{"formula": "rhombohedral Si5CSn4", "sg": "R3m", "xc": "DFT (PBEsol)", "atomic volume [Å3/atom]": 23.3}
{"formula": "monoclinic La4ZnCd2HgSi4", "sg": "C2", "case": "at 1.5 GPa", "xc": "DFT (r2SCAN)", "atomic volume [Å3/atom]": 24.0}
{"formula": "hexagonal Zr3Hf3GeSi2", "sg": "P-62m", "xc": "DFT (PBEsol)", "atomic volume [Å3/atom]": 19.1}
{"formula": "trigonal zinc thioaluminate", "sg": "P-3m1", "measured": "ZnAl2S4 (Fd-3m): volume = 17.88 Å³/atom (diffraction)", "xc": "rev-vdW-DF2", "atomic volume [Å3/atom]": 20.1}
{"formula": "Cu3Se2", "sg": "R32", "case": "at 8 GPa", "measured": "Cu3Se2 (P-421m) at ambient pressure: volume = 17.54 Å³/atom (diffraction)", "xc": "hybrid DFT (HSE06)", "atomic volume [Å3/atom]": 15.6}
{"formula": "Ti3SiB", "sg": "Cmcm", "xc": "hybrid DFT (HSE06)", "atomic volume [Å3/atom]": 14.0}
{"formula": "monoclinic Pd-Pt compound PdPt5", "sg": "C2/m", "case": "at 2.5 GPa", "xc": "MACE-MPA-0 (machine-learned potential)", "atomic volume [Å3/atom]": 15.5}
{"formula": "VHg", "sg": "P21/m", "xc": "MACE-MPA-0 (machine-learned potential)", "atomic volume [Å3/atom]": 18.0}
{"formula": "cubic neon", "sg": "Fm-3m", "xc": "HSE06+D3", "remark": "doubtful: two programs disagree under rVV10", "atomic volume [Å3/atom]": 18.6}
{"formula": "hexagonal strontium iron oxide (SrFe2O6)", "sg": "P63/mcm", "xc": "DFT (PBEsol)", "remark": "not the ground state", "atomic volume [Å3/atom]": 12.3}
{"formula": "tetragonal strontium scandium oxide (Sr2Sc2O5)", "sg": "P4/mmm", "case": "-1.5% biaxial strain in the (100) plane", "xc": "DFT (r2SCAN)", "atomic volume [Å3/atom]": 14.2}
{"formula": "monoclinic Ba2Mn2Rh2As3P", "sg": "C2", "case": "at 4.5 GPa", "xc": "DFT (PBEsol)", "atomic volume [Å3/atom]": 18.9}